According to GGA-PBE, As<sub>Se</sub> in NiAs-type FeSe (25% As doping) has a lattice constant a of 3.792 Å, a lattice constant c of 5.001 Å, a mean distance from the doped site to its 6 nearest neighbours of 2.497 Å and a change in volume per atom of -2.209 %. At the GGA-PBE level, WMoGeSi3 (P4mm) shows a lattice constant a of 3.253 Å and a lattice constant c of 7.981 Å. According to GGA-PBEsol, PtTi<sub>2</sub>ZrSi<sub>4</sub> (Pm, no. 6) has a lattice constant a of 5.176 Å, a lattice constant b of 3.764 Å and a lattice constant c of 6.272 Å. At the r²SCAN level, Pb substituting for Na in NaIO2F2 (Cmcm) (1 in 4) shows a lattice constant a of 7.301 Å, a lattice constant b of 7.377 Å, a lattice constant c of 7.311 Å, a mean distance from the doped site to its 6 nearest neighbours of 2.437 Å and a change in volume per atom of 7.181 %. According to r²SCAN, a 2D form of Pt<sub>2</sub>ZrSe<sub>3</sub>Te<sub>3</sub> has a lattice constant a of 3.860 Å, a lattice constant b of 19.50 Å and a height between the outermost atoms of 3.321 Å. According to GGA-PBE, Cl<sub>B</sub> in AlB2-type YB<sub>2</sub> (P6/mmm, no. 191) (1-in-16 doping, with -1% equibiaxial strain parallel to (0001)) has a lattice constant a of 3.263 Å, a lattice constant c of 3.948 Å, a mean distance from the doped site to its 3 nearest neighbours of 2.403 Å and a change in volume per atom of 1.906 %. According to GGA-PBE, a sheet of MoTe2 has a lattice constant a of 3.470 Å, a lattice constant b of 6.363 Å and a height between the outermost atoms of 4.136 Å. According to GGA-PBE, M'-TaYO<sub>4</sub> has a lattice constant a of 5.147 Å, a lattice constant b of 5.534 Å, a lattice constant c of 5.333 Å and a β of the conventional cell of 96.53 °. Experiment gives it a = 5.109, c = 5.296 Å (powder, synchrotron X-ray diffraction, on the paper's own axes).